Q: What does DFT (PBEsol) give for CsKHCl (space group P4mm) (+2.4% uniaxial strain along [001])?
A: The atomic volume is 33.4 Å³ per atom.

Task: estimate the PET-OMat-S (machine-learned potential) result for ZrTi3MoN5 (space group R3m, rhombohedral) ((0001) biaxial strain, ε = -0.8%).
Answer: atomic volume 10.1 Å³ per atom

Q: What does SevenNet-l3i5 (machine-learned potential) give for PbOSe (space group P213, cubic)?
A: The atomic volume is 20.6 Å³ per atom.

Task: estimate the DFT (PBEsol) result for RbLaS2 (space group R-3m, rhombohedral) ((10-10) biaxial strain, ε = -1.2%).
Answer: atomic volume 29.3 Å³ per atom
In experiments on unstrained RbLaS2 (R-3m), the volume is 30.54 Å³/atom (293 K, diffraction).

Task: estimate the GFN1-xTB (tight binding) result for Ga3P2As (space group Cm) (Imm2 order).
Answer: atomic volume 22.9 Å³ per atom

Q: What does DFT (PBEsol) give for CaF2-type cobalt disilicide ((001) biaxial strain, ε = -3%)?
A: The atomic volume is 12.2 Å³ per atom.
Measurements on unstrained CoSi2 (Fm-3m) find a volume of 12.87 Å³/atom (diffraction).

Task: estimate the MACE-MPA-0 (machine-learned potential) result for B2 ScRu (space group Pm-3m).
Answer: atomic volume 16.6 Å³ per atom
Experiment gives it a volume of 16.43 Å³/atom (diffraction).

Task: estimate the PET-MAD-S 1.6 (machine-learned potential) result for CdPbS2 (space group Pmmn).
Answer: atomic volume 23.4 Å³ per atom

Task: estimate the DFT-LDA result for zinc-blende germanium carbide ((110) biaxial strain, ε = -1.5%).
Answer: atomic volume 11.4 Å³ per atom

Q: What does rSCAN give for dibarium nitride (space group R-3m, rhombohedral) (P = 2 GPa)?
A: The atomic volume is 32.6 Å³ per atom.
Measurements on Ba2N (R-3m) at ambient pressure find a volume of 35.03 Å³/atom (293 K, diffraction).

Task: estimate the LAK result for ordered In0.6Ga0.4P (space group I-4m2, tetragonal) (uniaxial [100] strain of +2.4%).
Answer: atomic volume 24.6 Å³ per atom

Q: What does CHGNet 0.3.0+D3(BJ) (machine-learned potential) give for orthorhombic zinc germanium nitride (space group Pna21, orthorhombic) ((001) biaxial strain, ε = +1.2%)?
A: The atomic volume is 11.5 Å³ per atom.
Experiment gives unstrained ZnGeN2 (Pna21) a volume of 11.40 Å³/atom (diffraction).

Task: estimate the DFT (PBE) result for BaPbZrHfO6 (space group Pmm2, orthorhombic).
Answer: atomic volume 14.9 Å³ per atom

Task: estimate the DFT (PBEsol) result for ordered Sn0.25Ge0.125Si0.625 (space group Cm, monoclinic) (uniaxial [100] strain of -1%).
Answer: atomic volume 23.5 Å³ per atom

Task: estimate the DFT (PBE) result for α-gallium phosphate (space group P3121, trigonal) ((0001) biaxial strain, ε = -1%).
Answer: atomic volume 13.4 Å³ per atom
Experiment gives unstrained GaPO4 (P3121) a volume of 12.74 Å³/atom (293 K, diffraction).

Q: What does PET-MAD-S 1.6 (machine-learned potential) give for ordered In1.5Al0.5NAs (space group R3m, rhombohedral)?
A: The atomic volume is 20.1 Å³ per atom.